vdW-DF2 run on ordered BeSn0.5Ge0.5P2(100) [I-4, tetragonal], 5.3 Å film (remark: doubtful: the cells may differ in a second way, such as a distortion that only some of them made, so their differences needn't come from the stated change) finished: computed direct band gap = 0.537 eV
hybrid DFT (HSE06) run on CuNiZnZr [F-43m, cubic], point defect Pt_Ni, 1 in 8 finished: N(E) within ~0.4 eV of E_F = 0.559 states/eV per atom
hybrid DFT (HSE06) run on ilmenite-type CaSnO3, rhenium substitutional on tin, 1 in 8 (remark: doubtful) finished: computed largest gap near E_F = 2.474 eV; vs expt.: undoped CaSnO3 (R-3): band gap = 4.4 eV (powder, optical absorption)
r2SCAN+rVV10 run on CuNiTi4 [P4/mmm, tetragonal], point defect Zn_Ni, 1 in 4 finished: N(E) within ~0.4 eV of E_F = 0.718 states/eV per atom